DFT results

crystal	space group	system	experimental value	method	remark	result
Y2TeS	R3m	-	-	r²SCAN	without LO-TO splitting	highest zone-center phonon frequency 300 cm⁻¹
SnMgSiO5	Cc	-	-	PBEsol	-	volume 11.9 Å³ per atom
In3Ga3AlAs7	R3m	-	-	r²SCAN	-	mean electron effective mass 0.04 electron masses
AlAgS2	P3m1	under biaxial strain of +0.75% in the (11-20) plane	unstrained AlAgS2 (I-42d): band gap 3.13 eV (single crystal, room-temperature gap)	r²SCAN	-	theoretical band gap 2.28 eV
Au2Nb	P6/mmm	under an applied pressure of 8 GPa	-	PET-OMAD-S (machine-learned potential)	-	lowest optical phonon at the zone centre (negative if imaginary) 46.12 cm⁻¹
rock-salt InN	Fm-3m	uniaxial strain ε = +0.5% along [111]	unstrained InN (P63mc): volume 15.39 Å³/atom (diffraction)	r2SCAN+rVV10	-	volume 12.6 Å³ per atom
NiZr3O	Cmcm	under biaxial strain of -0.75% in the (010) plane	-	HLE17	-	density of states within about 0.2 eV of the Fermi level 0.749 states/eV per atom
BeSe	P4/nmm	uniaxial strain ε = +1% along [100]	-	r2SCAN+D3(BJ)	-	volume 18.5 Å³ per atom
Hg2Cu4SiGeS8	Pm	-	-	r2SCAN+rVV10	-	mean electron effective mass 0.14 electron masses
NiYGe	P6_3/mmc	-	-	PET-OMat-S (machine-learned potential)	-	lowest optical phonon at the zone centre (negative if imaginary) -31.31 cm⁻¹
HgCaBaF6	Imm2	-	-	SevenNet-l3i5 (machine-learned potential)	-	shear modulus (Hill average) 17.18 GPa; Young's modulus (Hill average) 48.13 GPa; Poisson's ratio (Hill average) 0.401; longitudinal speed of sound in a polycrystal 4.331 km/s; transverse speed of sound in a polycrystal 1.762 km/s; elastic Debye temperature 233.8 K
Ga2AgHf3	P4/mmm	-	-	r²SCAN	-	theoretical band gap 0.00 eV
ZnCaSr	P4/nmm	-	-	PBEsol	-	lowest optical phonon at the zone centre (negative if imaginary) 64.07 cm⁻¹
GaNbN2	P3m1	-	-	PET-MAD-S 1.6 (machine-learned potential)	-	elastic constant C44 60.27 GPa; Poisson's ratio (Hill average) 0.327; longitudinal speed of sound in a polycrystal 7.108 km/s; transverse speed of sound in a polycrystal 3.604 km/s; elastic Debye temperature 521.2 K
Al3Cu3Ni2	P-62m	-	-	EAM (force field)	-	bulk modulus 89 GPa
Nb2RuN	P-6m2	-	-	BLYP	-	volume 14.3 Å³ per atom
SrCaN4	C2	-1% uniaxial strain along [010]	-	r²SCAN	-	lowest optical phonon at the zone centre (negative if imaginary) 142.1 cm⁻¹
Ca3SSe2	P-3m1	-	-	DD-RSH-CAM	-	theoretical band gap 3.62 eV
IrNbTa2	Fm-3m	-	-	r²SCAN	-	lattice constant a 6.437 Å; density 16.12 g/cm³; mean distance to the nearest neighbour 2.787 Å
Ag2KPSe4	I-42m	at the lattice parameters of KAg2PS4	-	mBJ	-	theoretical smallest direct gap 1.244 eV
VNbTaN3	P-6	-	-	SevenNet-0 (machine-learned potential)	-	bulk modulus 257 GPa
Ba4Sb3AsO14	C2/m	-	-	SevenNet-l3i5 (machine-learned potential)	doubtful: the cell and its end members may not have kept one structure	energy of mixing from Ba2Sb2O7 and Ba2As2O7 in the Imma structure -6.543 meV/atom
ZnCu2SiSe2Te2	Fmm2	-	-	LDA	-	volume 22.7 Å³ per atom
ZnMg3Se4	Amm2	under biaxial strain of +2% in the (010) plane	-	HSE06+BSE	-	refractive index at 589 nm with excitons 2.491